With SevenNet-0 (machine-learned potential), we obtain for galena (PbS) (Fm-3m) a G_Hill of 22.78 GPa, a modulus of elasticity (Hill average) of 59.26 GPa, an elastic stiffness constant C11 of 110.3 GPa, an elastic stiffness constant C12 of 19.13 GPa, an elastic stiffness constant C44 of 13.76 GPa and a Poisson's ratio νH in the Hill approximation of 0.300. In experiments on it, the shear modulus is 32.6 GPa (galena), the Young's modulus is 84 GPa (cubic, 293 K, polycrystal average from single-crystal data), the C11 is 127 GPa (galena, single crystal, 298 K), the C12 is 29.8 GPa (galena, single crystal, 298 K), the C44 is 24.8 GPa (cubic) and the Poisson's ratio is 0.276 (isotropic average of measured elastic constants). Calculations on a nanosheet of BiSbSe2Te with LDA yield a calculated VBM–CBM gap of 0.82 eV. Calculations on the chromium cobalt germanide Cr3Co3Ge2 (#187) with PBE yield an average volume per atom of 11.7 Å³/atom. Calculations on Ru6Ge2Si (#174) (ε_biax = +1% in the (0001) plane) with PW91 yield a D(E) averaged from about 0.2 eV below to about 0.2 eV above EF of 0.853 states/eV per atom, an E_strain of 3.053 meV atom⁻¹ and a mean in-plane normal stress in the tension-positive convention of 3.451 GPa. Calculations on YGe3 (Cmcm) (-3% biaxial strain in the (001) plane) with PET-MAD-S 1.6 (machine-learned potential) yield an E_strain of 19.12 meV atom⁻¹ and a mean in-plane normal stress in the tension-positive convention of -5.183 GPa. With PBE, we obtain for monoclinic HfO2 (P21/c) (-1.5% biaxial strain in the (100) plane) an E_strain of 7.146 meV atom⁻¹ and a mean in-plane normal stress in the tension-positive convention of -6.322 GPa. Calculations on orthorhombic MgSiN2 (Pna21) with WC yield a conduction-band effective mass of 0.35 mₑ. With EAM (force field), we obtain for intermetallic Fe2PtNi (#25) (ε_biax = -1.5% in the (010) plane) an E_strain of 5.280 meV atom⁻¹ and a mean in-plane normal stress in the tension-positive convention of -5.000 GPa. With AM05, we obtain for the hafnium tantalum molybdenum silicide Hf2TaMoSi4 (#25) (remark: doubtful: it includes the strain energy of another functional's geometry) a formation energy per atom of -0.41 eV/atom. Calculations on the cadmium platinum hydride CdPtH6 (#148) (at 6 GPa) with PBEsol yield an average volume per atom of 7.9 Å³/atom. Calculations on L12 PdNi3 with PBE yield an elastic stiffness constant C12 of 149.2 GPa, an elastic stiffness constant C44 of 109.9 GPa, a largest single-site spin moment (m_max) of 0.725 Bohr magnetons, a Poisson's ratio νH in the Hill approximation of 0.306, a longitudinal acoustic velocity (polycrystalline average) of 5.513 km s⁻¹ and a shear sound speed (polycrystalline) of 2.914 km s⁻¹. With PBE, we obtain for Li2NbPO6 (#146) a formation energy per atom of -2.28 eV/atom. With PW91, we obtain for the cesium thallium bismuth bromide Cs2TlBiBr6 (#225) (remark: doubtful: it includes the strain energy of another functional's geometry) a formation energy per atom of -1.48 eV/atom. Calculations on SnGeSe2 (Pm) with LDA yield an average volume per atom of 24.0 Å³/atom. With PBE, we obtain for a sheet of CdF2 (+3.2% uniaxial strain along a shortest lattice vector) a softest optical mode frequency at q = 0 (negative if unstable) of 218.6 cm^-1. Calculations on Zr5SiN8 (#82) with PBE0@PBE yield a calculated VBM–CBM gap of 3.16 eV. Calculations on zinc-blende GaAs (F-43m) with GFN1-xTB (tight binding) yield an empirically estimated Vickers hardness of 4.361 GPa, a longitudinal acoustic velocity (polycrystalline average) of 4.354 km s⁻¹, a shear sound speed (polycrystalline) of 2.407 km s⁻¹ and a Debye temperature from elastic constants of 276.5 K. Measurements on it find a Vickers hardness of 7.5 GPa (sphalerite, 50 g load), a longitudinal speed of sound of 5.24 km/s, a transverse speed of sound of 3.35 km/s (300 K) and a Debye temperature of 345 K. Calculations on the sodium chloride NaCl with PBE+D3 yield a G_Hill of 15.31 GPa, a modulus of elasticity (Hill average) of 37.84 GPa, an elastic stiffness constant C11 of 50.80 GPa, an elastic stiffness constant C12 of 10.39 GPa and an elastic stiffness constant C44 of 12.70 GPa. Measurements on it find a shear modulus of 14.7 GPa (295 K, Voigt-Reuss-Hill average of measured elastic constants), a Young's modulus of 39 GPa, a C11 of 48.7 GPa (halite, single crystal), a C12 of 12.9 GPa (cubic, 298 K) and a C44 of 12.6 GPa (single crystal, 298 K, adiabatic). With SevenNet-l3i5 (machine-learned potential), we obtain for GeSiCSn (P3m1) an average volume per atom of 18.5 Å³/atom. Calculations on Nb3Ir3SnGeSi2 (#6) with r2SCAN yield a density of 10.58 g cm⁻³, an average nearest-neighbour interatomic distance of 2.493 Å, a lattice constant a of 6.154 Å, a unit cell dimension b of 3.788 Å, a cell length c of 7.429 Å and a ∠(a, c) of the conventional cell of 90.32 degrees. Calculations on intermetallic LiZnAuSn (#216) with optB88-vdW (remark: doubtful: it includes the strain energy of another functional's geometry) yield a formation energy per atom of -0.20 eV/atom. With PBE, we obtain for ordered Sn0.5Si0.5O2 (#22) (ε_biax = -3% in the (001) plane, all other strains zero) an E_strain of 15.18 meV atom⁻¹ and a mean in-plane normal stress in the tension-positive convention of -4.373 GPa. Calculations on L12 AuAg3 (#221) with PW91 yield a formation energy per atom of -0.04 eV/atom. With HSE06, we obtain for BN (#42) ([100] axis strained uniaxially by -2.4%) (remark: doubtful: it includes the strain energy of another functional's geometry) an E_strain of 7.272 meV atom⁻¹. With PET-OMat-S+D3(BJ) (machine-learned potential), we obtain for HfPtS2Se2 (#6) (+4.5% shear deformation between [010] and [100]) (remark: without LO-TO splitting) a highest-frequency Γ mode without LO–TO splitting of 328 cm^-1. Calculations on BaSb2 (P21/m) (+3% biaxial strain in the (001) plane, other dimensions held) with PBEsol yield a D(E) averaged from about 0.2 eV below to about 0.2 eV above EF of 0.162 states/eV per atom, an E_strain of 15.50 meV atom⁻¹ and a mean in-plane normal stress in the tension-positive convention of 2.318 GPa. Calculations on ordered Cd0.8Hg0.2Se (#156) (ε_biax = +1.2% in the (0001) plane) with r2SCAN yield an E_strain of 1.897 meV atom⁻¹ and a mean in-plane normal stress in the tension-positive convention of 0.969 GPa. With PBEsol, we obtain for the cadmium beryllium fluoride CdBeF4 (#65) a calculated direct band gap of 4.193 eV. Calculations on the lithium tantalum oxide LiTaO3 (#15) (ε_biax = -3% in the (100) plane, all other strains zero) with PBE0@PBE yield a calculated direct band gap of 6.763 eV. Measurements on unstrained LiTaO3 (R3c) find a smallest direct gap of 4.9 eV (298 K). Calculations on In3PAs2 (#119) with GFN1-xTB (tight binding) (remark: without LO-TO splitting) yield a highest-frequency Γ mode without LO–TO splitting of 330 cm^-1. Calculations on intermetallic Fe3Co2Ni (#123) with WC yield a net magnetic moment μ of 2.10 μB/atom. Calculations on intermetallic NiFe (#187) with PBE yield a D(E) averaged from about 0.2 eV below to about 0.2 eV above EF of 0.879 states/eV per atom, a Fermi velocity averaged over the Fermi surface of 3.276 10⁵ m/s, a spin polarisation in the vicinity of the Fermi level of -58.84 % and a largest single-site spin moment (m_max) of 2.524 Bohr magnetons. When Fe0.5Ni0.5 (alloy, Fm-3m) is measured, the ordered moment is 2.54 μB (single crystal, for Fe, 300 K, disordered, neutron scattering).